First-principles data

DFT (r2SCAN) predicts that monoclinic Ag2Ga2STe3 (Pm) (ordering with P1 symmetry, 50% of pairs unlike) has a V/N of 29 Å^3/atom.
DFT (r2SCAN) predicts that orthorhombic Li2MgI4 (Cmmm) has a V/N of 31 Å^3/atom.
DFT-PBEsol predicts that Ti2Ni3 (Cmcm) has a V/N of 12 Å^3/atom.
DFT (LDA) predicts that trigonal InGa3N3Sb (P3m1) has a V/N of 16 Å^3/atom.
hybrid DFT (HSE06) gives triclinic Fe10CoNi (P-1) a V/N of 12 Å^3/atom.
PET-OMat-S (machine-learned potential) predicts that rhombohedral AgBC4PN3 (R3m) (-1.2% uniaxial deformation along [11-20]) has a V/N of 21 Å^3/atom.
DFT (r2SCAN) gives fluorite-type PdH2 a V/N of 7 Å^3/atom.
r2SCAN+D3(BJ) gives Bi2TeI (R-3m) (-2.4% biaxial strain in the (0001) plane) a V/N of 38 Å^3/atom.
MACE-MPA-0 (machine-learned potential) gives tetragonal ordered Sn0.125Ge0.125Si0.75 (I-4) (+2.4% (100) biaxial strain) a V/N of 23 Å^3/atom.
WC gives trigonal Mg5SnS4Te2 (P3m1) a V/N of 27 Å^3/atom.
SevenNet-l3i5 (machine-learned potential) gives BaO4 (C2/c) (remark: doubtful: it relaxed to a cell whose proportions differ from the given one's by over 8%) a V/N of 15 Å^3/atom.
SOGGA gives tetragonal Ti2Ta2N3 (I4/mmm) a V/N of 11 Å^3/atom.
SG4 gives cubic BaSi2 (P4332) (+2.4% (001) biaxial strain) a V/N of 25 Å^3/atom. Measurements on unstrained BaSi2 (P-3m1) find a volume of 25.20 Å³/atom (diffraction).
SOGGA gives MgBi2O6 (P-421m) a V/N of 13 Å^3/atom.
rev-vdW-DF2 predicts that NbMo2O8 (P-3m1) has a V/N of 16 Å^3/atom.
hybrid DFT (HSE06) predicts that MgZn3Se4 (Pm) has a V/N of 24 Å^3/atom.
DFT (r2SCAN) predicts that hexagonal PtCuAl6 (P-6m2) has a V/N of 16 Å^3/atom.
DFT (r2SCAN) gives monoclinic YScO4 (Cm) a V/N of 12 Å^3/atom.
hybrid DFT (HSE06) predicts that monoclinic Y5ScNi2Zn4 (C2/m) (+3% (001) biaxial strain) has a V/N of 22 Å^3/atom.
CHGNet 0.3.0 (machine-learned potential) gives orthorhombic Mg3PdAu5Zn3 (Imm2) (+0.5% uniaxial deformation along [100]) a V/N of 17 Å^3/atom.
SevenNet-0 (machine-learned potential) predicts that orthorhombic MnNi5Cu6 (Immm) has a V/N of 12 Å^3/atom.
DFT-PBEsol predicts that tetragonal Sc4Sb2PSe (P4/mmm) has a V/N of 22 Å^3/atom.
DFT (r2SCAN) gives B19 TiAu (+0.75% uniaxial deformation along [010]) a V/N of 17 Å^3/atom. In experiments on unstrained TiAu (Pm-3m), the volume is 17.23 Å³/atom (diffraction).
MACE-MPA-0 (machine-learned potential) gives tetragonal ScPd2Co (P4/mmm) a V/N of 15 Å^3/atom.